| compound | space group | system | measured | theory | compression modulus [GPa] |
|---|---|---|---|---|---|
| MgZnSe$_2$ | P$\bar{4}$m2 | - | - | PET-MAD-S 1.6 (machine-learned potential) | 54 |
| LiIrGa$_2$ | Fm$\bar{3}$m | under an applied pressure of 9 GPa | - | DFT (PBEsol) | 183 |
| Mo$_3$Ag | Pm$\bar{3}$m | - | - | PET-OMat-S (machine-learned potential) | 204 |
| ScGaAl$_2$N$_4$ | P4mm | - | - | DFT (PBEsol) | 230 |
| GaAlP$_2$ | I$\bar{4}$2d | - | - | PET-OMAD-S (machine-learned potential) | 81 |
| Sr2N | R-3m | on the lattice of Ca2N | - | DFT (PBEsol) | 58 |
| cubic TaC | - | - | bulk modulus 344 GPa (room-temperature experiment of Brown et al. 1966) | DFT-LDA | 359 |
| GaBP$_2$ | P$\bar{4}$m2 | - | - | DFT-LDA | 124 |
| PbAs$_2$O$_6$ | P$\bar{3}$1m | - | - | PET-OMAD-S (machine-learned potential) | 117 |
| Ba$_3$CdO$_4$ | Pm$\bar{3}$m | - | - | DFT (PBEsol) | 83 |
| wurtzite BP | - | under an applied pressure of 4 GPa | BP (F-43m) at ambient pressure: bulk modulus 169 GPa | DFT (PBEsol) | 185 |
| K$_4$Li$_4$Te$_3$S | I4mm | - | - | DFT (PBEsol) | 21 |